First-principles data

DFT-r2SCAN run on Sc5CS5 in C2/m finished: E_form = -1.96 eV per atom
DFT-r2SCAN run on Na2Si2O5 in P2_1/c, No. 14 finished: mean atomic volume = 13.5 Å³/atom [lab value: volume = 12.80 Å³/atom (diffraction)]
DFT-r2SCAN run on InMgCa2 in Cmcm, No. 63 finished: density of states at the Fermi energy = 0.55 per eV per atom
DFT-r2SCAN run on Cr5Sb4 in I4/m, No. 87 finished: plasma energy ħω_p = 2.50 eV, rms band velocity at the Fermi level = 3.21 ×10⁵ m/s, product of electrical resistivity ρ and carrier mean free path λ = 28.1 ×10⁻¹⁶ Ω m², minimum plasma frequency = 1.02 eV, maximum plasma frequency = 4.08 eV, product of resistivity and electron mean free path along the most favourable axis = 11.0 ×10⁻¹⁶ Ω m²
DFT-r2SCAN run on NbTaScO6 in P4_2nm, No. 102 finished: in-plane (ab) hole effective mass = 26 m₀, c-axis hole mass m_h,c = 3.1 m₀
r²SCAN+rVV10 run on AlAuTe2 in P1, No. 1 finished: E_form = -0.29 eV per atom
DFT-r2SCAN run on Ga3ZnSr in I-4m2, No. 119 finished: E_form = -0.46 eV per atom
DFT-r2SCAN run on Ag2Pt3Ni in P-3m1, No. 164 finished: real part ε_1 of the complex permittivity for 633 nm light = -11, dielectric loss factor ε″ at 633 nm wavelength = 15
DFT-r2SCAN run on scheelite RuRbO4 finished: calculated smallest direct gap = 0.36 eV
r²SCAN+rVV10 run on MnCaBaS3 in Cmcm, No. 63 finished: mean atomic volume = 24.6 Å³/atom
DFT-r2SCAN run on ZnRuY3 in Fmmm, No. 69 finished: plasma energy ħω_p = 3.04 eV, rms band velocity at the Fermi level = 3.37 ×10⁵ m/s, product of electrical resistivity ρ and carrier mean free path λ = 19.4 ×10⁻¹⁶ Ω m², minimum plasma frequency = 2.67 eV, maximum plasma frequency = 3.37 eV, product of resistivity and electron mean free path along the most favourable axis = 17.0 ×10⁻¹⁶ Ω m²
DFT-r2SCAN run on Y2GeO5 in Pnma, No. 62 finished: effective mass of electrons = 0.50 m₀
r²SCAN+rVV10 run on SnRbBr2F in P2_1/m, No. 11 finished: Br 4p electron count per atom (filled states) = 5.5, VBM-referenced center of mass of the occupied Br 4p partial DOS = -1.98 eV, F 2p electron count per atom (filled states) = 5.7, VBM-referenced center of mass of the occupied F 2p partial DOS = -4.17 eV
DFT-r2SCAN run on RuKTeO6 in P312, No. 149 finished: effective mass of electrons = 2.80 m₀
DFT-r2SCAN run on FeRh2Pt9 in P4/mmm finished: net magnetic moment μ = 0.00 Bohr magnetons per atom
DFT-r2SCAN run on Co2Ni3Pt3 in Immm finished: worst-axis ρ_0λ = 10.4 ×10⁻¹⁶ Ω m², spin polarisation of the current = 11 %
DFT-r2SCAN run on Al2Ir3Nb in P4/mmm, No. 123 finished: worst-axis ρ_0λ = 13.9 ×10⁻¹⁶ Ω m²
r²SCAN+U shifted to the HSE06 gap run on BaCrB2O6 in P-1, No. 2 finished: refractive index at 589 nm in a direction 38° from the a axis = 1.97, 589 nm refractive index for polarization 37° off the c-axis = 2.25, principal refractive index at 589 nm (31° from b) = 2.75
r²SCAN+rVV10 run on SnZn2Cl6 in C2/c, No. 15 finished: mean atomic volume = 26.4 Å³/atom
r²SCAN+rVV10 run on Li2InGaTe4 in I-4 finished: mean atomic volume = 31.1 Å³/atom
DFT-HSE06 run on MgGeIrO6 in P-31c, No. 163 finished: calculated band-gap energy = 1.55 eV
DFT-r2SCAN run on BiPdMg in F-43m, No. 216 finished: minimum magnesium–palladium bond distance d_min = 2.80 Å, minimum palladium–bismuth bond distance d_min = 2.80 Å
DFT-r2SCAN run on Ru2Hf3Mg in P4/mmm, No. 123 finished: stiffness coefficient c11 = 302 GPa, stiffness coefficient c12 = 81.6 GPa, stiffness coefficient c13 = 90.6 GPa, stiffness coefficient c33 = 154 GPa, stiffness coefficient c44 = 82.1 GPa, stiffness coefficient c66 = 80.7 GPa
DFT-r2SCAN run on hcp Au in P6_3/mmc, No. 194 finished: real part ε_1 of the complex permittivity for 633 nm light = -8.4, dielectric loss factor ε″ at 633 nm wavelength = 3.1